Calculated properties

Within r2SCAN+D4, omega-zirconium (P6/mmm) is found to have a shear modulus μ of 50 GPa and a Young's modulus (Y) of 127 GPa. Measurements on Zr (P6/mmm) find a shear modulus of 45.1 GPa (ultrasonic interferometry at 6.9-10.9 GPa) and a Young's modulus of 118.3 GPa (ultrasonic velocities).